Simulation summary

MACE-MPA-0 (machine-learned potential) run on HgMg3S2Se2 [P3m1] finished: shear modulus (Hill average) = 17.44 GPa, Young's modulus (Hill average) = 46.78 GPa, elastic constant C11 = 75.74 GPa, elastic constant C12 = 41.99 GPa, elastic constant C13 = 31.96 GPa, elastic constant C33 = 78.46 GPa
LDA run on Ge2Sc2Te5 [P-3m1] finished: volume = 27.1 Å³ per atom
PBEsol run on NbMoN2 [P-3m1] finished: density of states within about 0.4 eV of the Fermi level = 0.420 states/eV per atom
SevenNet-l3i5+D3(BJ) (machine-learned potential) run on Bi3Se4Br [C2/m], -0.8% uniaxial strain along [010] finished: energy relative to the unstrained cell = 0.266 meV/atom, uniaxial stress, positive in tension = -0.378 GPa
PBE run on V3Cr2Ga6 [Pmmn] finished: lattice constant a = 5.093 Å, lattice constant b = 8.409 Å, lattice constant c = 7.391 Å
MACE-MPA-0 (machine-learned potential) run on YHg [Pm-3m] finished: bulk modulus = 63 GPa
revTPSS run on B20 manganese monosilicide [P213], -1% biaxial strain in the (001) plane finished: density of states within about 0.2 eV of the Fermi level = 0.515 states/eV per atom, spin polarisation near the Fermi level = -71.86 %, largest spin moment on one atom = 1.055 μB [experiment: unstrained MnSi (cubic B20, P213): ordered moment 0.4 μB (for Mn, helimagnetic ordered state)]
PBE+D3(BJ) run on WMoSSe3 [P3m1], +3% biaxial strain in the (0001) plane finished: strain normal to the (0001) plane = -1.105 %
PBEsol run on Mn2Cu3 [C2/m], +1% biaxial strain in the (001) plane finished: density of states within about 0.2 eV of the Fermi level = 0.731 states/eV per atom, spin polarisation near the Fermi level = -28.62 %, largest spin moment on one atom = 3.067 μB, energy relative to the unstrained cell = 0.987 meV/atom, mean in-plane stress, positive in tension = 1.411 GPa
SevenNet-l3i5 (machine-learned potential) run on FeCo7 [P-6m2], -0.8% biaxial strain in the (0001) plane finished: energy relative to the unstrained cell = 1.070 meV/atom, mean in-plane stress, positive in tension = -1.933 GPa
PBE+U run on TlCrTaO6 [Ima2] finished: lattice constant a = 7.260 Å, lattice constant b = 9.093 Å, lattice constant c = 8.807 Å
PBE+U run on AgCoNiF6 [P42nm] finished: volume = 12.9 Å³ per atom
Stillinger-Weber (force field) run on WSSe, atomically thin sheet, +3.2% biaxial strain in its plane finished: energy relative to the unstrained cell = 26.94 meV/atom, mean in-plane stress, positive in tension = 4.228 N/m
PBE+SOC run on CuPt-ordered In0.5Ga0.5As, -1.5% biaxial strain in the (0001) plane, other dimensions held (remark: doubtful: the gap is so narrow that the bands may be crossed or inverted) finished: computed smallest direct gap = 0.098 eV [experiment: In0.5Ga0.5As (alloy, F-43m): band gap 0.72 eV (polycrystal, 300 K, direct, n = 5e16 to 2.5e18 cm-3, photoconductivity)]
PET-OMAD-S (machine-learned potential) run on Zn3SnTe4 [P4/mmm] (remark: without LO-TO splitting) finished: top optical phonon = 143 cm⁻¹
PBE run on ordered Au2Ge1.5Si1.5 [P-6m2] finished: volume = 19.6 Å³ per atom
LDA run on Cd2ZnS3 [I-4m2], +3% uniaxial strain along [100], other dimensions held finished: computed band gap = 0.88 eV
MACE-MPA-0 (machine-learned potential) run on bcc tantalum metal finished: shear modulus (Hill average) = 34.28 GPa, Young's modulus (Hill average) = 97.34 GPa, elastic constant C11 = 240.6 GPa, elastic constant C12 = 183.9 GPa, elastic constant C44 = 38.96 GPa, Poisson's ratio (Hill average) = 0.420 [experiment: shear modulus 68.65 GPa, Young's modulus 190 GPa (wire, 0.08 mm diameter), C11 260.9 GPa (single crystal, 298 K), C12 161 GPa (single crystal, 300 K), C44 82 GPa (bcc, 300 K, adiabatic), Poisson's ratio 0.342 (fiber)]
SCAN run on BiRuAl2O6 [R3], on the lattice of BiRuFe2O6 finished: net moment = 0.00 μB per atom
LDA run on barium monoxide [P4/nmm] finished: lowest optical phonon at the zone centre (negative if imaginary) = 120.3 cm⁻¹
SevenNet-0 (machine-learned potential) run on InScO3 [R32] finished: energy of formation = -2.56 eV per atom
PBE0@PBE run on AlB2N3 [Cmc21] finished: computed band gap = 6.26 eV
LDA run on cubic perovskite calcium titanium oxide, at 12 GPa finished: volume = 10.5 Å³ per atom [experiment: CaTiO3 (Pnma) at ambient pressure: volume 11.17 Å³/atom (diffraction)]
rSCAN run on Fe3Sn [Fm-3m] finished: computed band gap = 0.00 eV